formula & space group & case & expt. & theory & remark & result \\
\hline
W$_{4}$Zn$_{3}$CaO$_{16}$ & P2 & - & - & LMBJ & - & mean electron mass 3.46 electron masses \\
Sc5InN6 & Pmmm & - & - & BLYP & - & computed band gap 0.57 eV \\
Zn$_{5}$Se$_{2}$Te$_{3}$ & I$\bar{4}$m2 & - & - & GGA-PBEsol & doubtful & static permittivity 11.3 \\
MgZn4Se2STe2 & Cm & - & - & SevenNet-0 (machine-learned potential) & - & bulk modulus 49 GPa \\
Al$_{3}$CuLu$_{2}$ & P3m1 & - & - & MACE-MPA-0 (machine-learned potential) & - & lowest optical phonon at the zone centre (negative if imaginary) 51.69 cm⁻¹ \\
KCuSe & Cmcm & - & KCuSe (P63/mmc): volume 24.06 Å³/atom (diffraction) & HSE03 & - & volume 36.1 Å³ per atom \\
Hf$_{4}$BN$_{3}$ & Pm$\bar{3}$m & - & - & r2SCAN meta-GGA & - & density of states within about 0.2 eV of the Fermi level 0.259 states/eV per atom; shear modulus (Hill average) 181.9 GPa; Young's modulus (Hill average) 442.0 GPa; elastic constant C11 535.9 GPa; elastic constant C12 119.9 GPa; elastic constant C44 166.3 GPa \\
Zn$_{2}$AgNi$_{2}$Ca & P$\bar{3}$m1 & - & - & vdW-DF2 & - & lowest optical phonon at the zone centre (negative if imaginary) 81.00 cm⁻¹ \\
CrMo$_{4}$ & I4/m & - & - & GGA-PBEsol & - & volume 14.6 Å³ per atom \\
MoWS6 & C2/m & - & - & r2SCAN meta-GGA & - & mean distance from Mo to its 6 nearest neighbours 2.375 Å; mean distance from W to its 6 nearest neighbours 2.364 Å \\
HgAg$_{2}$GeS$_{4}$ & I$\bar{4}$2m & -3% equibiaxial strain in (001) & - & PET-OMAD-S (machine-learned potential) & - & energy relative to the unstrained cell 6.749 meV/atom; mean in-plane stress, positive in tension -1.643 GPa \\
Ca6S5Se & C2/m & at 2 GPa & - & GGA-PBEsol & - & static permittivity 11.2 \\
Ti3MoGe2 & P-3m1 & - & - & GGA-PBEsol & without LO-TO splitting & top optical phonon 306 cm⁻¹ \\
PdPtZr$_{6}$ & Pm$\bar{3}$ & - & - & GGA-PBEsol & - & energy of formation -0.46 eV per atom \\
K$_{2}$LiNaS$_{2}$ & C2 & - & - & r2SCAN meta-GGA & - & energy of formation -1.17 eV per atom \\
Ni$_{3}$IrY$_{2}$ & R$\bar{3}$m & using the Sc$_{2}$IrNi$_{3}$ cell parameters & - & rSCAN & - & density of states within about 0.2 eV of the Fermi level 0.804 states/eV per atom \\
Rh$_{3}$Ti$_{2}$Mg & P4/mmm & - & - & GGA-PBEsol & - & bulk modulus 163 GPa \\
Sn$_{2}$ZnMg$_{3}$O$_{8}$ & R$\bar{3}$m & - & - & PET-OMAD-S (machine-learned potential) & - & elastic constant C44 73.06 GPa; Poisson's ratio (Hill average) 0.281; longitudinal speed of sound in a polycrystal 7.026 km/s; transverse speed of sound in a polycrystal 3.880 km/s; elastic Debye temperature 572.7 K \\
NiAuSb$_{2}$ & P$\bar{3}$m1 & - & - & HISS & - & density of states within about 0.2 eV of the Fermi level 0.318 states/eV per atom; mean Fermi velocity 9.008 10⁵ m/s \\
Ga$_{4}$P$_{3}$As & P3m1 & +0.5% equibiaxial strain in (11$\bar{2}$0) & - & GGA-PBEsol & doubtful & static permittivity 12.9 \\
Zn$_{4}$AuHf & P6/mmm & - & - & DFT-LDA & - & volume 14.9 Å³ per atom \\
Mg3Hg3S4Se2 & P4mm & - & - & PET-OMat-S (machine-learned potential) & - & elastic constant C44 29.46 GPa; Poisson's ratio (Hill average) 0.291; longitudinal speed of sound in a polycrystal 3.885 km/s; transverse speed of sound in a polycrystal 2.110 km/s; elastic Debye temperature 253.7 K \\
CdSrOTe & Cmc2$_{1}$ & - & - & HSE06 hybrid DFT & - & volume 26.5 Å³ per atom \\
Al$_{3}$Ni$_{2}$Ti & P4/mmm & - & - & r2SCAN meta-GGA & - & volume 13.1 Å³ per atom \\